DFT results

| Compound | Symmetry | Theory | V/N [Å3/atom] | measured |
|---|---|---|---|---|
| Mg₂SiO₄ | Fddd | DFT-PBEsol | 10.5 | Mg2SiO4 (Pnma): volume 10.37 Å³/atom (diffraction) |